Crystal  Symmetry  Case  Functional  Remark  top zone-centre optical mode [cm⁻¹]  observed
Zr3Sc3Rh4In6  No. 38  -  MACE-MPA-0 (machine-learned potential)  without LO-TO splitting  195  -
Co2Sn3  No. 167  -  PET-OMat-S (machine-learned potential)  without LO-TO splitting  232  -
C40H60N2O6  No. 2  at 2 GPa  r2SCAN+D3(BJ)  doubtful: the cell isn't fully relaxed; without LO-TO splitting  3258  -
Pb2MgSnSe2S2  No. 6  -  PET-MAD-S 1.6 (machine-learned potential)  without LO-TO splitting  260  -
C10H6Al2F4N4  No. 12  -  rVV10  without LO-TO splitting  3341  -
CS2 (carbon disulfide)  No. 136  +2.25% (001) biaxial strain, out-of-plane dimension fixed  rVV10  without LO-TO splitting  1479  unstrained CS2 (Cmce): highest zone-centre phonon = 1530 cm⁻¹ (ATR infrared)
CoNi2Ga  No. 123  -1% biaxial strain parallel to (001)  r2SCAN  without LO-TO splitting  287  -
K2AgCuTe2  P-6m2  -  PBEsol  without LO-TO splitting  180  -
Si  C2/m  +2.4% biaxial strain in the (010) plane  r2SCAN  without LO-TO splitting  516  unstrained Si (Fd-3m): highest zone-centre phonon = 523 cm⁻¹ (298 K, Raman scattering)
RhCu5  No. 38  -  PET-OMat-S (machine-learned potential)  without LO-TO splitting  259  -
NbPd5Si  P4/mmm  -  PET-OMat-S (machine-learned potential)  without LO-TO splitting  327  -
ordered Ba0.25Sr0.75S  No. 123  -  PBEsol  without LO-TO splitting  251  -